LiSr2CuP2 (Pmmn, No. 59)
functional: r2SCAN, of the electrons alone, at long wavelengths
refractive index: 2.920
birefringence magnitude: 0.195

Ba2TiSnO6 (Fm-3m, No. 225)
functional: r²SCAN
highest hole effective mass in any crystal direction: 1.905 m_0
separation ΔE between the top valence band and the next lower band at the hole band edge: 0.00 eV
electron Fermi surface complexity factor: 4.4

NaLiO (P213, No. 198)
functional: HSE06
computed bandgap: 4.15 eV

Ag2HgTiS4 (I-4, No. 82)
functional: r2SCAN+rVV10
ρ: 5.33 g cm⁻³
energy relative to the most stable decomposition products: 53 meV atom⁻¹
E_coh per atom: 3.66 eV/atom

α-PbO2
functional: r²SCAN
bulk modulus: 125 GPa
measured: bulk modulus = 141 GPa (II)

LuPO4 (I41/a)
functional: r²SCAN
static dielectric constant ε_0: 11.7

Cs2TlScF6 (Fm-3m, No. 225)
functional: r2SCAN+rVV10
mean atomic volume: 20.1 Å³/atom

CsNbBr6 (F-43m, No. 216), temperature: 600, doping: 21
functional: r²SCAN
inertial (conductivity) effective mass at 10²¹ electrons/cm³ and 600 K: 3.14 m_0
N_v*K* (n-type, n = 10²¹ cm⁻³, T = 600 K): 1.2
peak thermoelectric power factor (PF) for electrons along the most favorable axis at 600 K with a constant relaxation time of 10 fs: 25.9 μW/(cm K²)
conductivity mass for p-type doping of 10²¹ cm⁻³ at 600 K: 2.28 m_0
p-type Fermi surface complexity factor N_v*K* (10²¹ cm⁻³, 600 K): 1.9
maximum p-type power factor along the best axis at 600 K (τ = 10 fs): 33.3 μW/(cm K²)

Ge4TeSe3 (P3m1, No. 156)
functional: HSE06
computed minimum vertical gap between the valence and conduction bands: 0.29 eV

Li3RhAl2 (P-3m1, No. 164)
functional: a learned potential, which relaxed it where DFT didn't
V (MLIP-relaxed): 14.28 Å³/atom
E_form (relaxed and evaluated with an ML potential): -0.431 eV/atom
ΔE_hull from MLFF-only structural relaxation: 47 meV atom⁻¹

Zr6CoSn2 (P-62m, No. 189)
functional: r²SCAN
magnetization M: 0.00 μB/atom

LuTa2B6 (P6/mmm)
functional: r²SCAN
spectral width of the hyperbolic region: 0.00 eV
chroma: 4
lightness L*: 78
a* (+ red, − green): -2
CIE b*: 3
minimum plasma energy over polarizations: 4.75 eV

CdCl2-type CdBr2
functional: r2SCAN+rVV10
E_form: -1.05 eV/atom
measured: formation enthalpy = -316.2 kJ/mol (C19, 298.15 K)

Cs2NiCl6 (Fm-3m, No. 225)
functional: r²SCAN
ion-clamped dielectric constant (r²SCAN): 3.65

NaAuTe2 (P4/mbm, No. 127)
functional: r2SCAN+rVV10
lowest optical phonon frequency ω_opt(Γ): -29 1/cm
highest zone-centre phonon wavenumber with the longitudinal-optical (LO) correction: 186 1/cm

Sr2NH (R-3m)
functional: HSE06
magnetization M: 0.00 μB/atom

alpha-CdUO4
functional: r²SCAN
mean atomic volume: 12.6 Å³/atom
measured: CdUO4 (Cmmm): volume = 14.09 Å³/atom (diffraction)

KSr3SbTe5 (R3m), no spin
functional: r2SCAN+rVV10
mean atomic volume: 37.1 Å³/atom

YTe5 (Cmcm, No. 63)
functional: r2SCAN+rVV10, from the Fermi surface
⟨ħω_p⟩: 5.69 eV

Ti2O3(C2O4) (C2/m)
functional: r2SCAN+rVV10
mean atomic volume: 11.6 Å³/atom

PtSiSb (P21/c)
functional: r²SCAN
ρ: 9.69 g cm⁻³
E_coh per atom: 4.81 eV/atom

BaMg3Cd2 (P6/mmm, No. 191), wavelength: 800, thickness: 10
functional: PBEsol, from the optical spectrum
ω_p,intra: 4.69 eV

ZnAs2 (P21/c)
functional: HSE06
computed minimum vertical gap between the valence and conduction bands: 0.90 eV
ρ: 5.04 g cm⁻³
energy relative to the most stable decomposition products: -90 meV atom⁻¹
measured: band gap = 0.92 eV, density = 5.08 g/cm³

RbBiW2O8 (C2/c, No. 15)
functional: DD-r2SCANH with spin-orbit coupling
computed bandgap: 4.16 eV